Simulation summary

Ca4Zr3O10 (I4/mmm) (at 2 GPa) was studied in PET-OMat-S (machine-learned potential), where its mean atomic volume equals 14.1 Å³ per atom.
Pb3Hf2S7 (I4/mmm) was studied in r2SCAN, where its mean atomic volume equals 24.8 Å³ per atom.
NiRuF6 (P312) was studied in MACE-MPA-0 (machine-learned potential), where its mean atomic volume equals 12.1 Å³ per atom.
C3H20Cl2N2O5Pt (P-1) was studied in r²SCAN+rVV10, where its mean atomic volume equals 8.8 Å³ per atom. Measurements on C3H20Cl2N2O5Pt (P-1) find a volume of 9.32 Å³/atom (150 K, diffraction).
SrCaCu2As2 (P-3m1) (+0.75% uniaxial strain along [0001]) was studied in r2SCAN, where its mean atomic volume equals 21.2 Å³ per atom.
Within r2SCAN, MgZnO2 (Cm) (-1.6% biaxial strain in the (001) plane) is found to have a mean atomic volume of 11.6 Å³ per atom.
GeIBr2 (C2/m) (at 1 GPa) was studied in HSE06+D3, where its mean atomic volume equals 36.3 Å³ per atom.
Within rVV10, In3Se4 (R-3m) is found to have a mean atomic volume of 26.5 Å³ per atom.
Within PBEsol, Ca2N2Br (C2/c) (-0.5% biaxial strain in the (010) plane) is found to have a mean atomic volume of 17.4 Å³ per atom.
wurtzite InAs (P63mc) (+0.8% biaxial strain in the (10-10) plane) was studied in GFN1-xTB (tight binding), where its mean atomic volume equals 28.3 Å³ per atom. Measurements on unstrained InAs (F-43m) find a volume of 27.79 Å³/atom (diffraction).
Within r2SCAN, ScAgCr2O8 (I-4m2) (at 8 GPa) is found to have a mean atomic volume of 11.7 Å³ per atom.
Within PBEsol, Cu2ZnZrSe4 (Fmm2) is found to have a mean atomic volume of 22.6 Å³ per atom.
Within PBEsol, Sc4NbP5 (Immm) is found to have a mean atomic volume of 17.4 Å³ per atom.
Within TM, CsInAs (C2/m) is found to have a mean atomic volume of 34.7 Å³ per atom.
NbCu6Al5 (Cmmm) was studied in PET-MAD-S 1.6 (machine-learned potential) (remark: doubtful: it relaxed to a cell whose proportions differ from the given one's by over 8%), where its mean atomic volume equals 13.4 Å³ per atom.
Y3GaSe4S2 (P1) (+1.2% biaxial strain in the (001) plane) was studied in PBEsol, where its mean atomic volume equals 24.4 Å³ per atom.
HgGaSbTe (R3m) was studied in HSE06, where its mean atomic volume equals 31.8 Å³ per atom.
SrAuO2 (P4/mmm) was studied in mBEEF, where its mean atomic volume equals 15.4 Å³ per atom.
Within SCAN+rVV10, Ta2Cr3C2N3 (P3m1) (-1.5% biaxial strain in the (0001) plane) is found to have a mean atomic volume of 9.0 Å³ per atom.
In6N5As (P31m) was studied in r2SCAN, where its mean atomic volume equals 17.3 Å³ per atom.
Within PBEsol, RbKSc2S4 (P-6m2) is found to have a mean atomic volume of 22.8 Å³ per atom.
Within PBEsol, ZrNi2Cu3 (P6/mmm) is found to have a mean atomic volume of 13.0 Å³ per atom.
InAl3As3Bi (Amm2) was studied in PBEsol, where its mean atomic volume equals 26.3 Å³ per atom.
Pb4ZnS2Se3 (R-3m) was studied in r2SCAN, where its mean atomic volume equals 26.0 Å³ per atom.
Within LDA, sellaite (MgF2) (+1% biaxial strain in the (110) plane) is found to have a mean atomic volume of 10.9 Å³ per atom. Experimentally, unstrained MgF2 (P42/mnm) has a volume of 10.87 Å³/atom (diffraction).
InGaAl2Sb4 (R3m) was studied in r2SCAN, where its mean atomic volume equals 30.7 Å³ per atom.
AsS2 (C2/m) was studied in rev-vdW-DF2, where its mean atomic volume equals 22.8 Å³ per atom.
Within PET-OMAD-S (machine-learned potential), CaPdMg6 (P4/mmm) is found to have a mean atomic volume of 24.9 Å³ per atom.
Ba8LaYC10 (P4) was studied in MACE-MPA-0 (machine-learned potential) (remark: doubtful: it relaxed to a cell whose proportions differ from the given one's by over 8%), where its mean atomic volume equals 24.7 Å³ per atom.
Within r²SCAN+rVV10, BaPbHf2O6 (Fm-3m) is found to have a mean atomic volume of 14.2 Å³ per atom.
Within LDA, ScBi3Sb2Te9 (P3m1) is found to have a mean atomic volume of 31.4 Å³ per atom.
Ti3W (Immm) was studied in r2SCAN, where its mean atomic volume equals 16.7 Å³ per atom.